1. Cu₉Na (P4/nmm): DFT-r2SCAN bulk modulus 51 GPa
2. Ti₂₅N₂₆ (R3̄m): DFT-r2SCAN magnetic moment 0.00 μB/atom
3. TeS (Cccm): r2SCAN+rVV10 density 5.03 g/cm³, cohesive energy 2.65 eV/atom, states at Fermi level 0.147 per eV per atom
4. Hf3ZrC3N (P63mc): DFT-r2SCAN density 11.30 g/cm³, energy above competing phases 54 meV/atom, cohesive energy 7.83 eV/atom, states at Fermi level 0.23 per eV per atom
5. Mg₂K₃Cl₇ (I4/mmm): r2SCAN+rVV10 bulk modulus 31 GPa
6. InPt₅Si (P4/mmm): DFT-r2SCAN volume 16.0 Å³/atom
7. Al₁₀Ni₅Fe₄ (P4/m): DFT-r2SCAN largest atomic moment 1.59 μB, magnetisation 0.00 T, size of the spin polarisation at Fermi level 0.00 %, lead of parallel spins over the best other order -104 meV per magnetic atom
8. LiMgCuAl (I-4m2), (101) surface: DFT-r2SCAN surface energy 1.00 J/m2
9. PoTe₂ (Pnnm): r2SCAN+rVV10 formation energy 0.02 eV/atom
10. Rb2Tl2Hf5O12 (P-3): r2SCAN+rVV10 magnetic moment 0.00 μB/atom
11. V₃MgO₆ (P1), (1̄21)-oriented surface: r2SCAN+U+rVV10 surface energy 1.20 J/m2
12. VFeLiO₄ (Pnma), ion: Li, by: vacancy, directions: 1: a search for hops corrected in HSE06 (with a learned potential, which alone relaxed some or all structures) migration barrier for Li by vacancies along the easiest path, by HSE06 0.12 eV
13. InTlP₂ (I4̄2d): DFT-r2SCAN formation energy -0.11 eV/atom
14. Al₈Bi₂₂AgYO₄₈ (P1): r2SCANh magnetic moment 0.00 μB/atom
15. SrBe3O4 (P-62c), ion: Cu, by: interstitial, directions: 1: a search for hops corrected in HSE06 (with a learned potential, which alone relaxed some or all structures) migration barrier for interstitial Cu along the easiest path, by HSE06 1.47 eV
16. ZnSrO₂ (Pnma): DD-r2SCANH with spin-orbit coupling calculated band gap 5.00 eV [measured: ZnSrO2 (Pnma): band gap 3.95 eV (nanostructure, optical absorption edge)]
17. Ga₁₁In₁₂Si₂P₂₃ (P3m1): r2SCANh volume 22.9 Å³/atom
18. Sr2ZnO3 (C2/c): DFT-r2SCAN density 5.30 g/cm³, energy above competing phases 10 meV/atom, cohesive energy 4.79 eV/atom
19. Zn₂AsI (Pna2₁): DFT-HSE06 calculated least direct gap 2.32 eV, calculated band gap with spin-orbit coupling 2.17 eV
20. L21 GaTiFe₂: DFT-r2SCAN volume 13.2 Å³/atom [measured: volume 12.54 Å³/atom (diffraction)]
21. chalcopyrite CuInS2 (I-42d): DFT-r2SCAN binding energy of a hydrogen-like donor 7.7 meV, orbital radius of a hydrogen-like donor 77.1 Å, static permittivity that screens a point charge 12.1
22. YNaK₂F₆ (P2₁/c), (110)-oriented surface: r2SCAN+rVV10 (remark: about 1.7 eV more on a face of like energy) semilocal ionisation energy 7.82 eV, semilocal electron affinity 0.07 eV
23. Hg₂K₄PoSe (R3̄m): r2SCAN+rVV10 magnetic moment 0.00 μB/atom
24. Fe₇Mn₂Si₃ (P1̄), (010)-oriented surface: RPBE adsorption energy of whole N2 in RPBE -0.46 eV
25. WSnNaCs₄O₃F₉ (R3m), (112̄0)-oriented surface: DFT-r2SCAN surface energy 0.26 J/m2
26. Ti₂Hf (P6/mmm), (213̄1)-oriented surface: DFT-r2SCAN work function 3.43 eV
27. TiHf₂Sr₂KON₅ (P4/nmm): DFT-r2SCAN density 6.07 g/cm³, energy above competing phases 36 meV/atom, cohesive energy 5.85 eV/atom
28. Cd5Zn(OH)S5Cl (P21/m): HSE06+D3 magnetic moment 0.00 μB/atom
29. Sn₂Ga₄PtCs (P4/mmm), (102)-oriented surface: r2SCAN+rVV10 work function 3.46 eV
30. Ce4IrO9 (Fmmm): DFT-r2SCAN (remark: the magnetic order is undecided) magnetic moment 0.07 μB/atom
31. Ga₉Ge₂SiBiAs₅ (Cm), (100)-oriented surface: DFT-r2SCAN (remark: on the GaAs side of (100), O next to Ga, H to As) barrier to splitting adsorbed H2O in r2SCAN 1.07 eV, barrier to splitting gaseous H2O in r2SCAN 0.40 eV, energy of H2O's fragments side by side in r2SCAN -0.25 eV, transition-state energy for splitting H2O in r2SCAN 0.4 eV
32. CrMnN₂ (P4/mmm), point defect V_N⁰, under nitrogen-rich conditions: DFT-r2SCAN formation energy 1.50 eV